Simulation summary

According to r2SCAN+D3(BJ), InGaTe3 in Cmc21 has a calculated E_gap of 0.83 eV.
According to GGA-PBEsol, In2SnGeSe4 in P2/m has a calculated E_gap of 0.00 eV.
At the optPBE-vdW level, SnH4 in C2/c (external pressure of 2 GPa) shows a calculated E_gap of 4.32 eV.
At the HSE06+D3(BJ) level, In2Bi2Se5 in P-3m1 ((0001) biaxial strain, ε = -3%) shows a calculated E_gap of 0.00 eV.
At the HSE06 level, GaAlN2 in Pmn21 (-3% biaxial strain in the (001) plane) shows a calculated E_gap of 4.41 eV.
According to HSE06, Ti2CuAg3 in P-6m2 ((11-20) biaxial strain, ε = -1.5%) has a calculated E_gap of 0.00 eV.
According to LDA, Ga3AlAs4 in Cm (lattice parameters set to Ga3AlP4 values) (remark: doubtful: the gap is so narrow that the bands may be crossed or inverted) has a calculated E_gap of 0.11 eV. In the lab, Ga0.75Al0.25As (alloy, F-43m) shows a band gap of 1.81 eV (film, 300 K, direct, reflectivity).
At the HSE06 level, Li2HgSiSe4 in I-42m shows a calculated E_gap of 2.21 eV.
According to r2SCANh, Mg2Si in Fm-3m has a calculated E_gap of 0.78 eV. When it is measured, the band gap is 0.77 eV (extrapolated to 0 K).
According to HISS, CaCd2ZnS4 in R3m has a calculated E_gap of 2.91 eV.
At the MS1 level, Ni4Au in R-3m (external pressure of 8 GPa) shows a calculated E_gap of 0.00 eV.
According to HISS, Nb2GaC MAX phase in P6_3/mmc ((0001) biaxial strain, ε = -0.75%) has a calculated E_gap of 0.00 eV.
At the SCAN0 level, LaCuSe2 in C2/m shows a calculated E_gap of 3.11 eV.
At the LDA (VWN) level, TiNbGe in P-62m shows a calculated E_gap of 0.00 eV.
According to HSE06, W2IrRh5 in Amm2 has a calculated E_gap of 0.00 eV.
According to SCAN0, BiSc3Te6 in R3m has a calculated E_gap of 1.53 eV.
At the GFN1-xTB (tight binding) level, 8H-SiC in P63mc (-0.5% biaxial strain in the (0001) plane) shows a calculated E_gap of 2.14 eV. When unstrained SiC (8H, P63mc) is measured, the band gap is 2.86 eV (indirect, exciton gap).
According to mBJ, monoclinic BaCO3 (external pressure of 8 GPa) has a calculated E_gap of 6.42 eV.
At the r2SCAN50 level, GaAl3P2As2 in Pmm2 (external pressure of 4.5 GPa) shows a calculated E_gap of 4.07 eV.
At the optB86b-vdW level, PtNiSi in P4/nmm shows a calculated E_gap of 0.00 eV. Experiment gives PtNiSi (P-62m) a band gap of 0 eV (metallic, no gap).
According to evGW0@r2SCAN, Sc7InO12 in Pm has a calculated E_gap of 4.82 eV.
According to r2SCAN+rVV10, VHfS3Se in P3m1 has a calculated E_gap of 0.00 eV.
According to HSE06, Sr2OS in R-3m (lattice parameters set to Ba2OS values) has a calculated E_gap of 3.35 eV.
At the HSE06 level, BSi2As in I-42d shows a calculated E_gap of 0.64 eV.
At the GGA-PBEsol level, Ca2BiInS5 in Cmc2_1 shows a calculated E_gap of 1.42 eV.
At the r²SCAN level, LaAg5F8 in I-4m2 shows a calculated E_gap of 1.28 eV.
At the GW (G₀W₀@HSE06) level, Ag2Ga2TeSe3 in C2 shows a calculated E_gap of 1.52 eV.
According to LDA, HgZn4Te5 in I-4m2 (+3.6% shear strain between [100] and [001]) has a calculated E_gap of 0.41 eV.
At the HSE06 level, LaFe2C2 in I4/mmm (+4.5% biaxial strain in (001), no Poisson relaxation) shows a calculated E_gap of 0.00 eV.
At the r2SCAN+rVV10 level, ZrNbCN in Pmma shows a calculated E_gap of 0.00 eV.
According to M08-HX, Ga4Te3Se in P3m1 (at 6 GPa) has a calculated E_gap of 2.48 eV.
According to LDA, HfCu2Al in Fm-3m (lattice parameters set to TiCu2Al values) has a calculated E_gap of 0.00 eV.